Calculated properties

Hf14Li7N18 (space group P-3) / r2SCAN meta-GGA / magnetic moment 0.00 Bohr magnetons per atom
Nb3Y6C8 (space group P-31m) / r2SCAN meta-GGA / G-modulus 111 GPa / Young modulus 270 GPa
Sc2ZrTi2N5 (space group R-3m) / DFT (PBEsol) / magnetic moment 0.00 Bohr magnetons per atom
Ru2TaZr (space group P4/mmm) / HSEsol / formation energy per atom -0.64 eV/atom
AlTh2GeTe2 (space group Immm) / r2SCAN meta-GGA / magnetic moment 0.00 Bohr magnetons per atom
AcPaC2 (space group R-3m) / r2SCAN+rVV10 / bulk modulus B0 124 GPa
YB6 (space group Pm-3m), (111) surface / RPBE (remark: on (111), next to B and Y) / Ea(N2(g) dissociative adsorption, RPBE) 1.97 eV / DFT-RPBE energy of side-by-side N2 dissociation products -1.28 eV
Sn2Zr11N10 (space group R-3m) / r2SCAN meta-GGA / G-modulus 125 GPa / Young modulus 309 GPa
SnCdRb2S4 (space group C2/c) / r2SCAN meta-GGA / mean atomic volume 30.3 Å3/atom
Zn3Ni2Ge (space group Fd-3m) / r2SCAN+rVV10 / bulk modulus B0 146 GPa
NiSi (space group P4/nmm) / r2SCAN meta-GGA / density 6.34 g/cm³ / energy relative to competing phases 64 meV/atom / atomisation energy per atom 5.07 eV/atom / total density of states (TDOS) at EF 0.27 per eV per atom; vs measured: NiSi (orthorhombic, Pnma): density = 5.92 g/cm³ (theoretical density)
W3PbLi2O12 (space group C2/c) / r2SCAN+U / mean atomic volume 12.0 Å3/atom
Fe3Pa (space group P63/mmc) / r2SCAN meta-GGA / calculated VBM–CBM gap 0.00 eV
HgSr23Si8O40 (space group P4) / HSE06 hybrid DFT / calculated VBM–CBM gap 4.58 eV
Zn3La3As3N2(201) surface (space group Pmmn) / r2SCAN+rVV10 / surface energy 0.92 J/m²
chalcopyrite copper aluminum disulfide (space group I-42d) / HSE06+D3 / mean atomic volume 17.9 Å3/atom; vs measured: volume = 18.38 Å³/atom (diffraction)